{"formula": "HfMoRhZr", "sg": "F-43m, cubic", "xc": "DFT-PBEsol", "volume [Å³/atom]": 17.2}
{"formula": "Mo", "sg": "Im-3m, cubic", "xc": "spline MEAM (force field)", "volume [Å³/atom]": 15.9, "experimental value": "volume 15.57 Å³/atom (diffraction)"}
{"formula": "InN4Sc3", "sg": "I4/mmm, tetragonal", "case": "at 3 GPa", "xc": "DFT-PBEsol", "volume [Å³/atom]": 11.3}
{"formula": "Co2IrNb", "sg": "P4/mmm, tetragonal", "case": "+0.8% biaxial strain in the (110) plane", "xc": "DFT-PBEsol", "volume [Å³/atom]": 12.8}
{"formula": "Ni2SrZn2", "sg": "Fmmm, orthorhombic", "xc": "DFT-PBEsol", "volume [Å³/atom]": 16.9}
{"formula": "Cu3VZn2", "sg": "P4/mmm, tetragonal", "xc": "DFT (r2SCAN)", "volume [Å³/atom]": 12.4}
{"formula": "wurtzite CdS", "case": "-0.75% uniaxial strain along [1-100]", "xc": "OFR2", "volume [Å³/atom]": 24.9, "experimental value": "unstrained CdS (P63mc): volume 25.12 Å³/atom (diffraction)"}
{"formula": "CdMg2O3", "sg": "P-3m1, trigonal", "case": "-0.8% biaxial strain in the (10-10) plane", "xc": "DFT (LDA)", "volume [Å³/atom]": 10.2}